Q: What does DFT (PBEsol) give for TeSe5 [P1] (under uniaxial strain of -2% in the [001] direction) (remark: doubtful)?
A: The ε(0) is 38.9.

Task: estimate the DFT (PBE) result for B2NP [P3m1] (remark: doubtful).
Answer: ε(0) 9.8

Task: estimate the DFT (PBEsol) result for ZrSiC2 [R3m] (remark: doubtful).
Answer: ε(0) 20.8

Q: What does DFT (PBEsol) give for zincblende CdS [F-43m] (remark: doubtful)?
A: The ε(0) is 9.9.
When CdS (hexagonal, P63mc) is measured, the static permittivity is 8.9 (single crystal).

Q: What does DFT (PBE) give for LuYO3 [P3m1]?
A: The ε(0) is 21.3.

Q: What does DFT (PBEsol) give for Al4PAs3 [Cm] ((001) biaxial strain, ε_∥ = -2.25%, ε_⊥ = 0)?
A: The ε(0) is 11.0.

Q: What does r2SCAN+D3(BJ) give for zincblende AlP (P = 1.5 GPa)?
A: The ε(0) is 9.4.
Measurements on AlP (F-43m) at ambient pressure find a static permittivity of 9.8 (compilation).

Task: estimate the DFT (PBEsol) result for NaSi2N3 [Cmc21] (uniaxial [010] strain of -2.4%, laterally clamped).
Answer: ε(0) 8.2